{"compound": "InAs: the InAs(110) surface with 1 O and 1 Si added, structure 7bc89f", "method": "Our DFT code (PBEsol)", "energy from the start [eV]": -0.72}
{"compound": "NiCuSb2", "space_group": "P-3m1, no. 164", "method": "r2SCAN", "volume [Å³ per atom]": 18.3, "experiment": "volume 18.26 Å³/atom (diffraction)"}
{"compound": "SrPbSnF6", "space_group": "Aem2", "method": "r2SCAN+rVV10", "volume [Å³ per atom]": 16.0}
{"compound": "Ti3IrGa5", "space_group": "P-62m, no. 189", "method": "r2SCAN", "formation energy [eV per atom]": -0.54}
{"compound": "Au2Al (111) surface", "space_group": "Fm-3m, no. 225", "method": "r2SCAN+rVV10", "work function [eV]": 4.75}
{"compound": "4H-SiC crystal grown at 1400 °C (anion share 1) with Al incorporated at 10^17.8 cm⁻³", "method": "HSE06 defect energies in mass action", "log10 of the holes per cm³": 16.91, "log10 of the solubility per cm³": 19.06, "supersaturation [eV]": -0.811}
{"compound": "GaAl3As4", "space_group": "P3m1, no. 156", "method": "HSE06+D3", "computed least direct gap [eV]": 2.08, "density [g/cm³]": 4.23, "experiment": "Ga0.25Al0.75As (alloy, F-43m): smallest direct gap 2.42 eV (300 K, Schottky barrier photoresponse)"}
{"compound": "TbThAl6", "space_group": "P-6m2, no. 187", "method": "r2SCAN", "volume [Å³ per atom]": 20.5}
{"compound": "H3C-Si-O-Si(O)(O)-OH dimer structure at a strain of +2%", "method": "VASP (PBE, initial state)", "O 1s shift [eV]": 0.00, "Si 2p shift of the left atom [eV]": 0.41, "Si 2p shift of the right atom [eV]": 1.63}
{"compound": "InAlS3", "space_group": "Cc, no. 9", "method": "r2SCAN", "density [g/cm³]": 3.21, "energy above competing phases [meV/atom]": 39, "cohesive energy [eV/atom]": 3.95}
{"compound": "Te in a 3 µm thick Si layer doped to 6 × 10¹⁴ cm⁻³", "method": "PBE plus HSE06's difference at one k-point, with HSE06 band edges", "last level's depth under the conduction edge [eV]": 0.210}
{"compound": "GaSe, doped with 10^17.55 cm⁻³ Mg, grown at 800 °C with anion share 1", "method": "VASP (PBEsol with hybrid band edges)", "remark": "in holes, at the solubility limit", "log10 of the doping limit per cm³": 15.51}